DFT results

In the lab, Si3N4 (P31c) shows an optical gap of 5.6 eV (powder, diffuse reflectance edge).
Q: What does PBE0 give for alpha-trisilicon tetranitride?
A: The computed smallest valence-to-conduction band gap at the same k-point is 6.921 eV.

Q: What does PBE give for Sc2GeSiO7 (#8)?
A: The computed smallest valence-to-conduction band gap at the same k-point is 4.594 eV.

Experimentally, BN (hexagonal (layered), P63/mmc) has a smallest direct gap of 6.42 eV (film, 300 K, photocurrent excitation spectroscopy).
Task: estimate the GFN1-xTB (tight binding) result for wurtzite boron nitride (+1.5% (10-10) biaxial strain, out-of-plane dimension fixed).
Answer: computed smallest valence-to-conduction band gap at the same k-point 9.102 eV

Task: estimate the GW (G₀W₀@PBE) result for cubic SrF2 (Fm-3m) (+2.4% biaxial strain in the (110) plane, other dimensions held).
Answer: computed smallest valence-to-conduction band gap at the same k-point 10.09 eV

When GeS (Pnma) is measured, the smallest direct gap is 1.59 eV (single crystal, 295 K, photoreflectance).
Task: estimate the HSE06@PBE result for germanium(II) sulfide (GeS) (#63) (remark: doubtful).
Answer: computed smallest valence-to-conduction band gap at the same k-point 1.459 eV

Task: estimate the PBE+rVV10L result for K4ZnP2 (#166) (-0.5% isotropic strain within the (0001) plane).
Answer: computed smallest valence-to-conduction band gap at the same k-point 1.064 eV

Experimentally, SiO2 (P42/mnm) has an optical gap of 8.75 eV (single crystal, 290 K, optical absorption threshold).
Q: What does PBE give for silicon dioxide (SiO2) (#227)?
A: The computed smallest valence-to-conduction band gap at the same k-point is 6.112 eV.

Q: What does vdW-DF-cx give for MgGeO2 (#129)?
A: The computed smallest valence-to-conduction band gap at the same k-point is 0.994 eV.

Task: estimate the HSE06 result for SnPb2Se2Te (P3m1).
Answer: computed smallest valence-to-conduction band gap at the same k-point 0.441 eV

Q: What does r²SCAN give for ThCdSe3 (#63)?
A: The computed smallest valence-to-conduction band gap at the same k-point is 1.386 eV.

Q: What does PBE0@PBE give for Ga2S2Te (#109)?
A: The computed smallest valence-to-conduction band gap at the same k-point is 3.741 eV.

Q: What does r²SCAN give for ordered In0.5Ga0.25Al0.25Sb (#160) (remark: doubtful: the gap is so narrow that the bands may be crossed or inverted)?
A: The computed smallest valence-to-conduction band gap at the same k-point is 0.041 eV.

Q: What does HSE06@PBE give for Ga2AlBN4 (#6) (-3% isotropic strain within the (001) plane)?
A: The computed smallest valence-to-conduction band gap at the same k-point is 3.344 eV.

Q: What does PW91 give for ordered Sn0.25Ge0.75Se0.5S0.5 (#6) (+1.5% isotropic strain within the (001) plane)?
A: The computed smallest valence-to-conduction band gap at the same k-point is 1.046 eV.

In the lab, unstrained AgNbO3 (Pbcm) shows a band gap of 2.8 eV (polycrystal, UV-vis absorption).
Task: estimate the HSE06@PBE result for silver niobium oxide (AgNbO3) (#63) (-0.5% [001] uniaxial strain).
Answer: computed smallest valence-to-conduction band gap at the same k-point 2.884 eV

Task: estimate the PBEsol result for PbCd5S2Se4 (#8) (-0.75% [010] uniaxial strain).
Answer: computed smallest valence-to-conduction band gap at the same k-point 1.279 eV